Calculated properties

Q: What does LDA give for Hf2W (space group Fmmm) (on the lattice of Nb2W)?
A: The theoretical energy band gap is 0.0 eV.

Q: What does vdW-DF-cx give for hexagonal indium(II) telluride (space group P63/mmc)?
A: The average volume per atom is 36 Å³ per atom.
When InTe (Fm-3m) is measured, the volume is 29.22 Å³/atom (diffraction).

Q: What does LDA give for rhombohedral GaBAsP (space group R3m) (-0.75% [1-100] uniaxial strain)?
A: The average volume per atom is 16 Å³ per atom.

Task: estimate the GGA-PBE result for HfO2 (space group P42/nmc) (at 5 GPa).
Answer: lowest zone-center optical phonon frequency (negative if imaginary) 86.13 1/cm and mean high-frequency relative permittivity 5.050
In experiments on HfO2 (phase not stated) at ambient pressure, the electronic permittivity is 4 (from refractive index squared).

Q: What does GGA-PBEsol give for monoclinic MnNa3CPO7 (space group P21/m) (+1.6% [010] uniaxial strain)?
A: The average volume per atom is 12 Å³ per atom.
As measured, unstrained MnNa3CPO7 (P21/m) has a volume of 12.04 Å³/atom (diffraction).

Q: What does SCAN give for Sr2TiPbO6 (space group Fm-3m)?
A: The theoretical energy band gap is 2.1 eV.

Q: What does vdW-DF give for trigonal ScGe2SbSe5 (space group P3m1)?
A: The direction-averaged hole mass mh (harmonic mean) is 0.973 mₑ.

Q: What does r²SCAN give for monoclinic Ni6PtCo3Fe2 (space group Pm) (remark: doubtful: it includes the strain energy of another functional's geometry)?
A: The formation energy is -0.1 eV per atom.

Task: estimate the GGA-PBEsol result for zincblende indium monoarsenide (-1% [111] uniaxial strain).
Answer: lowest zone-center optical phonon frequency (negative if imaginary) 210.6 1/cm

Task: estimate the GGA-PBEsol result for orthorhombic ordered W0.5Mo0.5 (space group Cmmm) (+1.6% [001] uniaxial strain).
Answer: theoretical energy band gap 0.0 eV

Task: estimate the WC result for CdZn2P2 (space group P-42m) (at 10 GPa).
Answer: average volume per atom 18 Å³ per atom

Task: estimate the GFN1-xTB (tight binding) result for Al3InP4 (space group P-43m) (-0.5% biaxial strain in the (001) plane).
Answer: strain energy 0.319 meV per atom and average in-plane normal stress (+ tensile, − compressive) -0.456 GPa

Task: estimate the GGA-PBEsol result for orthorhombic NbHf2TiSi4 (space group Pmmm).
Answer: formation energy -0.5 eV per atom

Q: What does Tersoff (force field) give for wurtzite carborundum (ε_biax = +2% in the (0001) plane)?
A: The strain energy is 14.71 meV per atom and the average in-plane normal stress (+ tensile, − compressive) is 10.96 GPa.

Task: estimate the GGA-PBE result for BaTiO3 (space group Amm2) (-0.5% biaxial strain in the (001) plane).
Answer: unit cell dimension a 3.962 Å, cell parameter along the b axis 5.778 Å, lattice parameter c 5.874 Å, D_calc 5.758 g/cm3, mean nearest-neighbor separation 2.068 Å and minimum first-shell distance around O 1.850 Å
Experiment gives BaTiO3 (Amm2) a = 3.99, b = 5.669, c = 5.682 Å (diffraction, on the paper's own axes). Experiment gives unstrained BaTiO3 (perovskite, P4mm) a density of 6 g/cm³ (approximate).

Task: estimate the GGA-PBEsol result for a sheet of CoBr2 (+1.6% uniaxial strain along a shortest lattice vector).
Answer: magnetization M 1.0 μ_B/atom